First-principles data

At the DFT-r2SCAN level, D022 Ga3Ta (+2.4% biaxial strain parallel to (001)) shows a DOS within ~0.2 eV of E_F of 0.184 states/eV per atom, an avg. Fermi velocity v_F of 3.676 10⁵ m/s, a Drude ħω_p (rms average over x, y and z) of 2.447 eV, a free-carrier plasma energy in the ab plane of 2.549 eV, an intraband plasma energy for polarisation parallel to the c axis of 2.229 eV and a ⟨ρλ⟩ (orientational average) of 43.27 10⁻¹⁶ Ω m². According to PET-OMAD-S (machine-learned potential), Ba3CdZn2 in P-3m1 has a volume of 33.3 Å^3/atom. At the LDA+SOC level, Zr2Si in I4/mcm shows a DOS within ~0.2 eV of E_F of 0.515 states/eV per atom. When Ti (P63/mmc) is measured, the plasma energy is 2.52 eV (Drude fit by eye to infrared optical constants). According to AM05, α-Ti in P63/mmc has a DOS within ~0.2 eV of E_F of 1.081 states/eV per atom, an avg. Fermi velocity v_F of 2.725 10⁵ m/s, a Drude ħω_p (rms average over x, y and z) of 3.922 eV, a free-carrier plasma energy in the ab plane of 3.881 eV, an intraband plasma energy for polarisation parallel to the c axis of 4.005 eV and a ⟨ρλ⟩ (orientational average) of 11.40 10⁻¹⁶ Ω m². Experiment gives PbSe (Fm-3m) at ambient pressure a band gap of 0.27 eV (powder, diffuse reflectance). According to r2SCAN+rVV10, B1 PbSe (at a pressure of 6 GPa) has a calculated band gap of 0.23 eV. Experimentally, unstrained NaO2Sc (R-3m) has a = 3.166, c = 16.27 Å (diffraction). At the DFT-PBEsol level, O3-NaO2Sc (+2% biaxial strain parallel to (0001)) shows a lattice parameter a of 3.209 Å, a c lattice constant of 16.09 Å, a theoretical density of 3.469 g/cm³, a mean nearest-neighbour distance of 2.220 Å, a shortest center-to-vertex distance in the O coordination polyhedron of 2.144 Å and a d_max from O to its first coordination shell of 2.144 Å. At the DFT-PBEsol level, GaGeHSr in P3m1 (remark: doubtful) shows an average electron effective mass of 0.26 m0. According to DFT-PBEsol, B2 AuZn in Pm-3m (-0.8% biaxial strain parallel to (001)) has a theoretical density of 14.25 g/cm³, a mean nearest-neighbour distance of 2.708 Å, a shortest center-to-vertex distance in the Zn coordination polyhedron of 2.708 Å, a d_max from Zn to its first coordination shell of 2.708 Å and an out-of-plane strain normal to (001) of 1.491 %. When B2Nb (P6/mmm) at ambient pressure is measured, the Young's modulus is 630 GPa. According to DFT-PBEsol, AlB2-type B2Nb in P6/mmm (at a pressure of 4 GPa) has a DOS within ~0.2 eV of E_F of 0.330 states/eV per atom, an avg. Fermi velocity v_F of 8.402 10⁵ m/s, an arithmetic mean of the Voigt and Reuss shear moduli of 228.7 GPa, an E_Hill of 553.7 GPa, a second-order elastic constant C11 of 645.1 GPa and a second-order elastic constant C12 of 132.6 GPa. At the MACE-MPA-0 (machine-learned potential) level, B2GaN2P in I-4m2 (+3.6% biaxial strain parallel to (001)) shows a volume of 9.9 Å^3/atom. At the MACE-MPA-0 (machine-learned potential) level, GeTi in P63/mmc shows an E_form of -0.13 eV/atom. At the PW91 level, ScGaN2 in R-3m (on the lattice of ScInN2) shows an average electron effective mass of 0.55 m0. According to MACE-MPA-0 (machine-learned potential), Li2N2Zr in P-3m1 (-0.8% biaxial strain parallel to (0001)) has a strain energy per atom of 1.555 meV/atom and an avg. in-plane stress (+ = tension) of -3.022 GPa. At the DFT-PBEsol level, perovskite-type YRh3B in Pm-3m shows an incompressibility of 203 GPa. According to DFT-PBEsol, AgLi3 in Pm-3m has a transverse wave speed c_T in a polycrystalline solid of 1.944 km/s and a Debye characteristic temperature from elastic data of 255.7 K. At the DFT-PBEsol level, TaNbCN in Pmm2 shows an incompressibility of 322 GPa. According to DFT-PBEsol, BGaP2 in R3m (uniaxial [11-20] strain of +4.5%, laterally clamped) has a calculated band gap of 0.20 eV. According to DFT (LDA), AlB3N4 in Cm has an average electron effective mass of 0.46 m0. According to DFT-PBE, Pb in Fm-3m has a DOS within ~0.2 eV of E_F of 0.486 states/eV per atom and an avg. Fermi velocity v_F of 14.54 10⁵ m/s. Measurements on unstrained Mg (P63/mmc) find a volume of 23.24 Å³/atom (diffraction). At the SevenNet-l3i5 (machine-learned potential) level, hexagonal close-packed Mg (+1.5% biaxial strain parallel to (0001)) shows a volume of 23.2 Å^3/atom. According to DFT-PBE, Ag in Fm-3m (remark: doubtful) has a DOS within ~0.2 eV of E_F of 0.271 states/eV per atom. At the PET-OMAD-S (machine-learned potential) level, CuPt-ordered In0.5Ga0.5As in R3m shows an incompressibility of 57 GPa. When Na2Se (Fm-3m) is measured, the volume is 26.31 Å³/atom (diffraction). At the DFT-PBE level, antifluorite Na2Se shows a volume of 26.7 Å^3/atom. At the DFT-r2SCAN level, Zr2VCN2 in P3m1 shows a ρλ figure of merit for c-axis transport of 21.85 10⁻¹⁶ Ω m². According to PET-OMAD-S+D3(BJ) (machine-learned potential), ordered Mg0.5Cd0.5Te in P-4m2 has a directionally averaged lattice thermal conductivity κ_L at 300 K of 3.849 W/mK, an in-plane (⊥ c) lattice thermal conductivity at 300 K of 3.942 W/mK, a c-axis lattice thermal conductivity at 300 K of 3.663 W/mK and a directionally averaged lattice thermal conductivity at 300 K without isotope scattering of 3.912 W/mK. Measurements on H2Sc (Fm-3m) find a volume of 9.12 Å³/atom (diffraction). At the DFT-r2SCAN level, fluorite-type H2Sc shows a volume of 9.0 Å^3/atom. At the DFT-PBEsol level, ordered InP0.75Sb0.25 in I-42m (remark: without LO-TO splitting) shows a highest phonon wavenumber at q = 0 (without LO–TO splitting) of 317 1/cm. Experiment gives CoSi2 (Fm-3m) a plasma energy of 5.8 eV (optical). According to DFT-r2SCAN, fluorite-type CoSi2 has a DOS within ~0.2 eV of E_F of 0.321 states/eV per atom, an avg. Fermi velocity v_F of 7.894 10⁵ m/s, a Drude ħω_p (rms average over x, y and z) of 6.588 eV and a ⟨ρλ⟩ (orientational average) of 9.235 10⁻¹⁶ Ω m². According to DFT-r2SCAN, Al2TaRu3 in P4/mmm has a lowest ω_opt(Γ) (< 0 if imaginary) of 95.55 1/cm. According to revPBE, AlAs (at a pressure of 1 GPa) has a hole eff. mass (directional harmonic avg.) of 0.245 m0. Experiment gives PbTe (Fm-3m) a volume of 29.18 Å³/atom (diffraction). According to rev-vdW-DF2, rocksalt PbTe has a volume of 36.0 Å^3/atom. According to DFT-PBEsol, antiperovskite BPbSc3 has an arithmetic mean of the Voigt and Reuss shear moduli of 70.43 GPa, an E_Hill of 165.5 GPa, a second-order elastic constant C11 of 199.1 GPa, a second-order elastic constant C12 of 27.73 GPa, a second-order elastic constant C44 of 61.76 GPa and a ν_H of 0.175.